Calculated properties

* TaNb2VO8 (space group Cmm2, #35), -1.5% (001) biaxial strain: DFT-PBEsol atomic volume 11 Å3/atom
* Pb2ZrHfO6 (space group P4mm), on the lattice of Pb2ZrTiO6: RPBE calculated band gap Eg 2.3 eV
* Sn2TiZrBa4O12 (space group I4/mmm, #139), biaxially strained by +2% in the (100) plane, cell otherwise fixed: DFT-PBEsol average nearest-neighbour interatomic distance 2.226 Å, shortest Ti–X distance (X in the first shell) 2.017 Å, distance from Ti to its farthest first-shell neighbor 2.022 Å
* La2O2Te (space group I4/mmm): PET-OMat-S (machine-learned potential) atomic volume 23 Å3/atom; vs experiment: volume = 22.13 Å³/atom (diffraction)
* PtSi5C5Sn (space group P3m1): MACE-MPA-0 (machine-learned potential) bulk modulus B 166 GPa
* Bi2Sn2Li3 (space group C2/m, #12): DFT-PBEsol atomic volume 23 Å3/atom
* In6Se7 (space group P21/m, #11): PET-MAD-S 1.6 (machine-learned potential) lowest zone-centre optic mode frequency (negative when imaginary) 21.96 cm^-1
* diamond-cubic Ge (space group Fd-3m): DFT (LDA) atomic volume 23 Å3/atom; vs experiment: volume = 22.63 Å³/atom (diffraction)